formula  space group  case  measured  method  remark  result
Mg3Cd3S4Te2  P3m1  As on the Te site (As_Te) (next to 3 Cd and 1 Mg), 1 in 8  -  hybrid DFT (HSE06)  doubtful  theoretical widest gap near the Fermi level 0.683 eV; net spin moment of the cell 0.000 μB; largest spin moment on one atom 0.000 μB
FrMnBr3  P6_3/mmc  -  -  hybrid DFT (HSE06)  not the ground state  theoretical widest gap near the Fermi level 3.937 eV; theoretical gap between filled and empty levels 3.937 eV; largest spin moment on one atom 4.660 μB
Sr2CaP2O8  R-3m  Sn substituting for P, 1 in 8  -  DFT-PBEsol  -  theoretical widest gap near the Fermi level 4.632 eV; theoretical gap between filled and empty levels 0.000 eV
Sr6Sn2O  P21/c  neutral O vacancy, 36-atom cell  -  HISS  doubtful: the k-points may have missed a band edge, or a crossing of bands  theoretical widest gap near the Fermi level 0.249 eV; theoretical gap between filled and empty levels 0.249 eV
bridgmanite (MgSiO3)  Pnma  Ti on the Mg site (Ti_Mg), 1 in 8  undoped MgSiO3 (enstatite, Pbca): band gap 8.8 eV (300 K, normal-incidence specular reflectance)  hybrid DFT (HSE06)  -  theoretical widest gap near the Fermi level 4.904 eV; theoretical gap between filled and empty levels 2.908 eV; net spin moment of the cell 2 μB; largest spin moment on one atom 1.464 μB
MnBi2S4  I4_1/amd  -  -  DFT-PBEsol  -  theoretical widest gap near the Fermi level 1.215 eV; theoretical gap between filled and empty levels 1.215 eV
Zr2PtS6  P-3m1  vanadium on the Pt site, 1 in 4  -  HSE06+D3(BJ)  doubtful  theoretical widest gap near the Fermi level 0.944 eV
Sn6SiO8  F-43m  -  -  HISS  -  theoretical widest gap near the Fermi level 2.490 eV; theoretical gap between filled and empty levels 2.490 eV
Sc3GaO6  R-3  -  -  M05  -  theoretical widest gap near the Fermi level 7.157 eV; theoretical gap between filled and empty levels 7.157 eV
monoclinic Ag2CO3  -  Si on the C site (Si_C), 1 in 6  undoped Ag2CO3 (monoclinic, P21/m): band gap 2.5 eV  hybrid DFT (HSE06)  -  theoretical widest gap near the Fermi level 1.690 eV; theoretical gap between filled and empty levels 1.690 eV
glaserite-type K3ScV2O8  -  Ba on the K site (Ba_K) (12-fold site), 16.7% Ba  -  hybrid DFT (HSE06)  -  theoretical widest gap near the Fermi level 4.321 eV; theoretical gap between filled and empty levels 0.000 eV; net spin moment of the cell 1 μB; largest spin moment on one atom 0.304 μB
BaIn2O4  P21/m  Ga substituting for In (site 1 of 2), 1 in 8  undoped BaIn2O4 (monoclinic, P21/c): band gap 2.8 eV (powder, diffuse reflectance)  hybrid DFT (HSE06)  -  theoretical widest gap near the Fermi level 3.691 eV; theoretical gap between filled and empty levels 3.691 eV
ordered BeS0.5Se0.5  P-4m2  -  -  hybrid DFT (HSE06)  -  theoretical widest gap near the Fermi level 3.385 eV; theoretical gap between filled and empty levels 3.385 eV
ordered W0.25Mo0.75SeTe  Pmm2  -  -  RS-DDH  -  theoretical widest gap near the Fermi level 1.121 eV; theoretical gap between filled and empty levels 1.121 eV
K2YSbS4  P2/m  neutral Cu interstitial defect (Cu_i), 32-atom cell  -  DD-r2SCANH  doubtful  theoretical widest gap near the Fermi level 1.391 eV
Hg2ZnS3  C2  Ga on the Hg site (Ga_Hg), 12.5% Ga  -  r2SCAN50  doubtful: the run may have ended in a false, metastable or unconverged electronic or spin state  theoretical widest gap near the Fermi level 1.748 eV; theoretical gap between filled and empty levels 0.000 eV; net spin moment of the cell 0.500 μB; largest spin moment on one atom 0.151 μB
Al3B3P4As2  P3m1  neutral missing As atom (V_As) (4-fold site), 48-atom cell  -  HLE16  -  theoretical widest gap near the Fermi level 0.264 eV; theoretical gap between filled and empty levels 0.062 eV
ordered Mg0.75Cd0.125Zn0.125O  C2/m  N on the O site (N_O) (site 3 of 4), 12.5% N  -  r2SCAN+rVV10  -  theoretical widest gap near the Fermi level 1.516 eV; theoretical gap between filled and empty levels 0.000 eV
ordered In0.875Ga0.125P  Fmm2  Cd on the In site (Cd_In) (site 1 of 3), 1 in 14  -  hybrid DFT (HSE06)  -  theoretical widest gap near the Fermi level 1.424 eV; theoretical gap between filled and empty levels 0.000 eV
double perovskite MgLa2TiO6  -  -  -  r2SCANh  -  theoretical widest gap near the Fermi level 4.643 eV; theoretical gap between filled and empty levels 4.643 eV
zircon-type LuVO4  I41/amd  Er substituting for Lu, 1 in 6  undoped LuVO4 (I41/amd): band gap 3.87 eV (luminescence excitation spectra)  hybrid DFT (HSE06)  doubtful  theoretical widest gap near the Fermi level 4.589 eV
InAl4P5  I-4  -  -  hybrid DFT (HSE06)  -  theoretical widest gap near the Fermi level 2.355 eV; theoretical gap between filled and empty levels 2.355 eV
ordered In0.5Al0.5As0.5Sb0.5  R3m  Ga on the Al site (Ga_Al), 1 in 7  -  hybrid DFT (HSE06)  -  theoretical widest gap near the Fermi level 0.698 eV; theoretical gap between filled and empty levels 0.698 eV
Cd3PI3  Pm  Ag substituting for Cd (site 2 of 3), 1 in 12  -  hybrid DFT (HSE06)  -  theoretical widest gap near the Fermi level 1.301 eV; theoretical gap between filled and empty levels 0.850 eV; net spin moment of the cell 1 μB; largest spin moment on one atom 0.411 μB
SnGe2Te3  Cm  neutral missing Te atom (V_Te) (site 4 of 6), 36-atom cell  -  DD-RSH-CAM  -  theoretical widest gap near the Fermi level 0.413 eV; theoretical gap between filled and empty levels 0.413 eV
ordered AlP0.75As0.25  Amm2  neutral P-on-Al antisite (P_Al) (site 1 of 5), 32-atom cell  -  DFT (r2SCAN)  -  theoretical widest gap near the Fermi level 0.837 eV; theoretical gap between filled and empty levels 0.000 eV
B3P2As  Pmm2  -  -  WC  -  theoretical widest gap near the Fermi level 1.105 eV; theoretical gap between filled and empty levels 1.105 eV
CuHgSeBr  Pmma  -  -  r2SCAN+D3(BJ)  -  theoretical widest gap near the Fermi level 0.895 eV; theoretical gap between filled and empty levels 0.895 eV
double perovskite MgLa2GeO6  -  W on the La site (W_La), 1 in 6  -  hybrid DFT (HSE06)  doubtful  theoretical widest gap near the Fermi level 2.876 eV
cubic double perovskite Ba2ZnWO6  -  -  -  DFT (r2SCAN)  -  theoretical widest gap near the Fermi level 3.401 eV; theoretical gap between filled and empty levels 3.401 eV
MnCN2  R-3m  -  band gap 3.4 eV (powder, 295 K, N K-edge X-ray emission and absorption)  OFR2  -  theoretical widest gap near the Fermi level 1.272 eV; theoretical gap between filled and empty levels 1.272 eV
In3Al3PSb5  P3m1  -  -  hybrid DFT (HSE06)  -  theoretical widest gap near the Fermi level 0.293 eV; theoretical gap between filled and empty levels 0.293 eV